First-principles data

With HSE06, we obtain for Fr2AgGaF6 [Fm-3m] (-0.75% biaxial strain in the (111) plane) a frequency of the lowest Γ-point optical mode (negative values denote imaginary frequencies) of 56.79 cm-1.
Calculations on Zn6SSe2Te3 [P3m1] with PET-OMAD-S (machine-learned potential) yield a frequency of the lowest Γ-point optical mode (negative values denote imaginary frequencies) of 26.87 cm-1, a mean κ_lat (T = 300 K) of 7.077 W/m-K, a 300 K lattice thermal conductivity (LTC) transverse to the c axis of 7.719 W/m-K, a lattice thermal conductivity in the c direction at 300 K of 5.795 W/m-K and an isotopically pure lattice thermal conductivity κ_pure at 300 K, averaged over x, y and z of 7.326 W/m-K.
With PBEsol, we obtain for orthorhombic intermetallic TaPd [Pmma] a frequency of the lowest Γ-point optical mode (negative values denote imaginary frequencies) of 42.70 cm-1.
With PBEsol, we obtain for monoclinic Zn2Ge2P3Sb [C2] (in the Zn2Ge2P3As lattice) a frequency of the lowest Γ-point optical mode (negative values denote imaginary frequencies) of 64.73 cm-1.
With PBEsol, we obtain for Sr3ZnN [Pm-3m] a frequency of the lowest Γ-point optical mode (negative values denote imaginary frequencies) of 70.02 cm-1.
Calculations on Cu2ZnSnSe3Te [Cm] (-1.2% biaxial strain in the (001) plane) with PBEsol yield a frequency of the lowest Γ-point optical mode (negative values denote imaginary frequencies) of 52.99 cm-1.
With r2SCAN, we obtain for tetragonal GeO2 [I41/amd] a frequency of the lowest Γ-point optical mode (negative values denote imaginary frequencies) of 203.7 cm-1, an average ε∞ of 3.711, an orientationally averaged refractive index in the long-wavelength limit of 1.927 and a birefringence (ne − no) of 0.021. Experiment gives GeO2 (P42/mnm) an electronic permittivity of 4.4 (along c). Experiment gives GeO2 (amorphous) a refractive index of 1.62. Experiment gives GeO2 (hexagonal, P3121) a size of the birefringence of 0.04.
With PBEsol, we obtain for rhombohedral magnesium selenide (MgSe) [R3m] ([1-100] axis strained by +1.6%, remaining dimensions unchanged) a frequency of the lowest Γ-point optical mode (negative values denote imaginary frequencies) of 48.59 cm-1.
With HSE06, we obtain for NiAuIn [Imma] (+2% uniaxial strain along [010]) a frequency of the lowest Γ-point optical mode (negative values denote imaginary frequencies) of 28.55 cm-1.
With HSE06, we obtain for IrNiCu2 [P4mm] a frequency of the lowest Γ-point optical mode (negative values denote imaginary frequencies) of 103.1 cm-1.
With r2SCAN, we obtain for tetragonal niobium tungsten ruthenium silicide (NbWRu6Si4) [I4/mmm] (uniaxially strained by -1% along [001]) a frequency of the lowest Γ-point optical mode (negative values denote imaginary frequencies) of 50.75 cm-1.
With r2SCAN, we obtain for SrCaCdS3 [C2/c] (on the lattice of SrCaMgS3) a frequency of the lowest Γ-point optical mode (negative values denote imaginary frequencies) of 37.45 cm-1, an average ε∞ of 5.365 and an orientationally averaged refractive index in the long-wavelength limit of 2.316.
With r2SCAN+rVV10, we obtain for orthorhombic SnHgSeTe [Pmc21] a frequency of the lowest Γ-point optical mode (negative values denote imaginary frequencies) of 18.28 cm-1.
With PET-OMat-S (machine-learned potential), we obtain for orthorhombic intermetallic LaLiZn2Al [Imm2] a frequency of the lowest Γ-point optical mode (negative values denote imaginary frequencies) of 52.13 cm-1.
With r2SCAN+D3(BJ), we obtain for rhombohedral magnesium telluride (MgTe) [R-3m] a frequency of the lowest Γ-point optical mode (negative values denote imaginary frequencies) of 63.16 cm-1, a mean κ_lat (T = 300 K) of 7.243 W/m-K, a 300 K lattice thermal conductivity (LTC) transverse to the c axis of 10.08 W/m-K, a lattice thermal conductivity in the c direction at 300 K of 1.572 W/m-K and an isotopically pure lattice thermal conductivity κ_pure at 300 K, averaged over x, y and z of 7.465 W/m-K.
With PET-OMat-S+D3(BJ) (machine-learned potential), we obtain for rhombohedral H3SBr [R3m] (uniaxially strained by -3% along [1-100]) a frequency of the lowest Γ-point optical mode (negative values denote imaginary frequencies) of 119.8 cm-1.
Calculations on orthorhombic intermetallic MoPt2 [Immm] (uniaxially strained by -0.5% along [100]) with PBEsol yield a frequency of the lowest Γ-point optical mode (negative values denote imaginary frequencies) of 111.0 cm-1.
Calculations on orthorhombic intermetallic BaPtTlSn2 [Imm2] with MACE-MPA-0 (machine-learned potential) yield a frequency of the lowest Γ-point optical mode (negative values denote imaginary frequencies) of 41.98 cm-1.
Calculations on tetragonal intermetallic NbAuIn2 [P4/mmm] with PBEsol yield a frequency of the lowest Γ-point optical mode (negative values denote imaginary frequencies) of 78.04 cm-1, a basal-plane resistivity due to electron-phonon scattering at 300 K of 14.77 μΩ-cm, a ρph(300 K) along c of 12.96 μΩ-cm, an electron-phonon coupling constant λ of 0.204 and a conduction-electron mean free path at 300 K of 16.68 nm.
Calculations on trigonal PbRuTeO6 [P312] with SevenNet-0 (machine-learned potential) yield a frequency of the lowest Γ-point optical mode (negative values denote imaginary frequencies) of 68.41 cm-1.
With rigid-ion Morse (force field), we obtain for orthorhombic zinc aluminum oxide (Zn2Al2O5) [Ima2] a frequency of the lowest Γ-point optical mode (negative values denote imaginary frequencies) of -164.9 cm-1.
Calculations on orthorhombic magnesium tin oxide (MgSnO3) [Cmcm] with r2SCAN yield a frequency of the lowest Γ-point optical mode (negative values denote imaginary frequencies) of -80.22 cm-1.
Calculations on tetragonal intermetallic AgCu5 [P4/mmm] with HSE06 yield a frequency of the lowest Γ-point optical mode (negative values denote imaginary frequencies) of 78.22 cm-1.
With r2SCAN, we obtain for IrPt3Si8 [Pm-3m] a frequency of the lowest Γ-point optical mode (negative values denote imaginary frequencies) of 106.4 cm-1.
With SevenNet-0 (machine-learned potential), we obtain for trigonal beryllium mercury zinc telluride (Be2HgZnTe4) [P3m1] a frequency of the lowest Γ-point optical mode (negative values denote imaginary frequencies) of 22.24 cm-1.
With r2SCAN, we obtain for orthorhombic InGa3P3As [Amm2] a frequency of the lowest Γ-point optical mode (negative values denote imaginary frequencies) of 61.74 cm-1.
With r2SCAN, we obtain for trigonal thallium selenide (Tl2Se) [P-3m1] (in the In2Se lattice) a frequency of the lowest Γ-point optical mode (negative values denote imaginary frequencies) of 68.27 cm-1.
Calculations on cubic intermetallic TiNb2Ru [F-43m] (under 9 GPa) with r2SCAN yield a frequency of the lowest Γ-point optical mode (negative values denote imaginary frequencies) of 199.2 cm-1.
With HSE06, we obtain for CaAlLaAg [P4mm] a frequency of the lowest Γ-point optical mode (negative values denote imaginary frequencies) of 76.84 cm-1.
Calculations on rhombohedral intermetallic RuMn [R-3m] with PET-OMat-S (machine-learned potential) (remark: not the ground state) yield a frequency of the lowest Γ-point optical mode (negative values denote imaginary frequencies) of 66.82 cm-1.
Calculations on tetragonal intermetallic VAu2 [I4/mmm] with r2SCAN (remark: not the ground state) yield a frequency of the lowest Γ-point optical mode (negative values denote imaginary frequencies) of 111.7 cm-1.
With PET-OMat-S (machine-learned potential), we obtain for triclinic In5SnSb3Te [P1] (uniaxially strained by -2.4% along [010]) a frequency of the lowest Γ-point optical mode (negative values denote imaginary frequencies) of 40.78 cm-1.